Crystal, Symmetry, Theory, Remark, Result, measured
monoclinic Ru2AsP3, Pm, r2SCAN meta-GGA, -, theoretical direct band gap 1.04 eV, -
cubic lanthanum gallium garnet, Ia-3d, r2SCAN meta-GGA, -, theoretical direct band gap 3.66 eV, -
alpha-hexacelsian (barium aluminum silicate), -, r2SCAN meta-GGA, -, theoretical direct band gap 5.73 eV, -
ZnCoAl4O8, F-43m, r2SCAN+U, -, theoretical direct band gap 4.23 eV, -
monoclinic ErNaO2, C2/c, r2SCAN meta-GGA, 4f levels left out, theoretical direct band gap 4.98 eV, -
PrFeO3, Pnma, r2SCAN+U, 4f levels left out, theoretical direct band gap 2.70 eV, "smallest direct gap = 2.08 eV (powder, diffuse reflectance)"
SrGa2As2, P2/m, r2SCAN meta-GGA, -, theoretical direct band gap 0.59 eV, -
monoclinic LaBaBS4, P21/m, r2SCAN meta-GGA, -, theoretical direct band gap 2.72 eV, -
cubic CaFrBO3, P213, r2SCAN meta-GGA, -, theoretical direct band gap 4.17 eV; theoretical band gap with SOC 4.18 eV; theoretical lowest direct energy gap with spin–orbit effects 4.18 eV, -
HfMo2O8, P-3m1, r2SCAN+rVV10, -, theoretical direct band gap 3.83 eV; theoretical band gap with SOC 3.69 eV, -
RbSbBrF3, P-1, r2SCAN meta-GGA, -, theoretical direct band gap 4.35 eV; theoretical band gap with SOC 4.11 eV, -
Bi4As2S3, P-3m1, r2SCAN+rVV10, -, theoretical direct band gap 0.94 eV; theoretical band gap with SOC 0.00 eV, -
monoclinic SrGeS2, Pm, r2SCAN meta-GGA, -, theoretical direct band gap 1.09 eV, -
Na2P2S6, P21/m, r2SCAN meta-GGA, -, theoretical direct band gap 2.43 eV, -
GeOSe, P21/c, r2SCAN+rVV10, -, theoretical direct band gap 2.32 eV, -
La6CrGe2S14, P1, r2SCAN meta-GGA, -, theoretical direct band gap 0.76 eV, -
orthorhombic barium aluminum oxide, Ama2, r2SCAN meta-GGA, -, theoretical direct band gap 4.54 eV, "BaAl2O4 (P63): optical gap = 6.5 eV (roughly, at 10 K, by ultraviolet excitation spectroscopy, on a powder)"
monoclinic Er3LaS6, P21/m, r2SCAN meta-GGA, 4f levels left out, theoretical direct band gap 1.36 eV, -
monoclinic BeK2I4, P21/m, r2SCAN+rVV10, -, theoretical direct band gap 4.48 eV; theoretical band gap with SOC 4.23 eV, -
rhombohedral Al2Zn3S6, R3, r2SCAN meta-GGA, -, theoretical direct band gap 3.16 eV, -
tetragonal Zr2La2O5Se2, I4/mmm, r2SCAN meta-GGA, -, theoretical direct band gap 2.25 eV, -
orthorhombic GaLaBaO4, P212121, r2SCAN meta-GGA, -, theoretical direct band gap 4.73 eV, -
monoclinic AuAgBaGeS4, C2, r2SCAN+rVV10, -, theoretical direct band gap 0.90 eV; theoretical band gap with SOC 0.89 eV, -
monoclinic ZrPN3, C2/c, r2SCAN meta-GGA, -, theoretical direct band gap 2.79 eV, -
monoclinic sodium acid sulfate, P21/c, r2SCAN meta-GGA, -, theoretical direct band gap 6.46 eV, -
cubic UNiBa2O6, Fm-3m, r2SCAN+U, -, theoretical direct band gap 1.92 eV; theoretical band gap with SOC 1.68 eV, -
orthorhombic PbCsPS4, Pnma, r2SCAN+rVV10, -, theoretical direct band gap 2.69 eV; theoretical band gap with SOC 2.47 eV, -
orthorhombic tristrontium diarsenide, Pnma, r2SCAN+rVV10, -, theoretical direct band gap 1.20 eV, -
monoclinic dithallium carbonate, C2/m, r2SCAN+rVV10, -, theoretical direct band gap 3.39 eV; theoretical band gap with SOC 2.90 eV, -
K2ZrSi3O9, P63/m, r2SCAN meta-GGA, -, theoretical direct band gap 5.79 eV, -
orthorhombic Zr6O11, Pmm2, r2SCAN meta-GGA, -, theoretical direct band gap 1.09 eV, -
triclinic FeMgP2O7, P-1, r2SCAN+U, -, theoretical direct band gap 3.61 eV, -